First-principles data

- rutile titanium dioxide: SevenNet-0 (machine-learned potential) atomic volume 10.7 Å³/atom; vs measured: volume 10.39 Å³/atom (diffraction)
- L10 NiCu (P4/mmm): BLYP atomic volume 11.8 Å³/atom